Calculated properties

| compound | space group | system | theory | result | lab value |
|---|---|---|---|---|---|
| delta′-NbN | P63/mmc | +1% biaxial strain in the (0001) plane | DFT-r2SCAN | a-axis lattice constant 2.999 Å; c 5.554 Å; density 8.208 g/cc; ⟨d$_{NN}$⟩ 2.219 Å; shortest center-to-vertex distance in the N coordination polyhedron 2.219 Å; distance from N to its farthest first-shell neighbor 2.219 Å | unstrained NbN (hexagonal): density = 8.43 g/cm³; unstrained NbN (δ', anti-NiAs type, P63/mmc): a = 2.968, c = 5.535 Å (nominal formula, NbNx) |
| TiMo$_{3}$CN$_{3}$ | P3m1 | biaxially strained by -2.25% in the (11$\bar{2}$0) plane | DFT-r2SCAN | a-axis lattice constant 2.844 Å; c 21.96 Å; density 8.258 g/cc; ⟨d$_{NN}$⟩ 2.117 Å; shortest center-to-vertex distance in the C coordination polyhedron 2.123 Å; distance from C to its farthest first-shell neighbor 2.177 Å | - |
| ordered Cd$_{0.5}$Zn$_{0.5}$O | Pmc2$_{1}$ | +1% [100] uniaxial strain | DFT-PBE | a-axis lattice constant 3.474 Å; unit-cell edge length b 6.045 Å; c 5.564 Å; density 5.962 g/cc; ⟨d$_{NN}$⟩ 2.058 Å; shortest center-to-vertex distance in the Cd coordination polyhedron 2.214 Å | - |
| marcasite-type RuAs$_{2}$ | Pnnm | +1% [010] uniaxial strain | DFT-PBEsol | a-axis lattice constant 5.413 Å; unit-cell edge length b 6.232 Å; c 2.966 Å; density 8.329 g/cc; ⟨d$_{NN}$⟩ 2.449 Å; shortest center-to-vertex distance in the Ru coordination polyhedron 2.449 Å | RuAs2 (Pnnm): a = 5.41, b = 6.17 Å (on the paper's own axes); unstrained RuAs2 (marcasite, Pnnm): density = 8.25 g/cm³ (from X-ray cell) |
| Pt$_{2}$ZnCoO$_{4}$ (platinum zinc cobalt oxide) | P2/m | - | DFT-PBEsol | a-axis lattice constant 5.018 Å; unit-cell edge length b 2.827 Å; c 6.237 Å; density 11.29 g/cc; ⟨d$_{NN}$⟩ 1.917 Å; interaxial angle β in the conventional cell 105.9 ° | - |
| ordered CuIn$_{0.5}$Al$_{0.5}$S$_{2}$ | I$\bar{4}$ | biaxially strained by -2% in the (001) plane | DFT-PBE | a-axis lattice constant 5.345 Å; c 11.17 Å; density 4.135 g/cc; ⟨d$_{NN}$⟩ 2.317 Å; shortest center-to-vertex distance in the Cu coordination polyhedron 2.313 Å; distance from Cu to its farthest first-shell neighbor 2.322 Å | - |
| Nb3Au | Pm-3n | -3% uniaxial strain along [111] | DFT-r2SCAN | a-axis lattice constant 5.205 Å; density 11.22 g/cc; ⟨d$_{NN}$⟩ 2.676 Å; shortest center-to-vertex distance in the Nb coordination polyhedron 2.603 Å; distance from Nb to its farthest first-shell neighbor 3.280 Å; average lateral strain 1.223 % | unstrained Nb3Au (A15, Pm-3n): a = 5.203 Å (arc-melted, annealed 1 week at 1400 C) |
| HfSnC$_{2}$O$_{8}$ | I$\bar{4}$m2 | under 1.5 GPa | DFT-PBEsol | a-axis lattice constant 6.416 Å; c 5.388 Å; density 6.727 g/cc; ⟨d$_{NN}$⟩ 1.520 Å | - |